Pd₂₃Sb₁₂TaTe₁₂ [R3, No. 146]; r2SCAN; average volume per atom: 21 Å³ per atom
MnOs₃Y₂ [P6₃/mmc, No. 194]; r2SCAN; average volume per atom: 18 Å³ per atom
CeCu₂Zn₃ [P6/mmm, No. 191]; r2SCAN; average volume per atom: 16 Å³ per atom [lab value: volume 16.45 Å³/atom (diffraction)]
Be₁₅Ge₁₆P₃₂Pb [P4̄, No. 81]; HSE06; average volume per atom: 18 Å³ per atom
Ba4Y2Cu7O15 [Cmmm]; r2SCAN; average volume per atom: 13 Å³ per atom
Sr4Zr4O11 [Pm]; r2SCAN; average volume per atom: 15 Å³ per atom
Ni2In-type Co₂Ge, non-spin-polarized; r2SCAN; average volume per atom: 11 Å³ per atom
Fe64SnSi63 [Pm-3m]; PBEsol; average volume per atom: 10 Å³ per atom
Ca₃Co₄Ge₄ [I4̄3m, No. 217]; r2SCAN; average volume per atom: 17 Å³ per atom
GaGdGe [P3m1, No. 156]; r2SCAN; average volume per atom: 21 Å³ per atom
Ca2Ni12Si7 [P-6]; r2SCAN; average volume per atom: 13 Å³ per atom
O₃₂Pt₇S₈Zn [P1̄, No. 2]; HSE06; average volume per atom: 15 Å³ per atom
Pt8Ag [P-31m]; r2SCAN; average volume per atom: 15 Å³ per atom
Pb₁₅S₄₈W [P1, No. 1]; r2SCAN+rVV10; average volume per atom: 27 Å³ per atom
Bi₃CeS₆ [P2₁/m, No. 11]; r2SCAN+rVV10; average volume per atom: 26 Å³ per atom
Ca₂₃MgO₃₂Zr₄ [Cmmm, No. 65]; r2SCAN0; average volume per atom: 14 Å³ per atom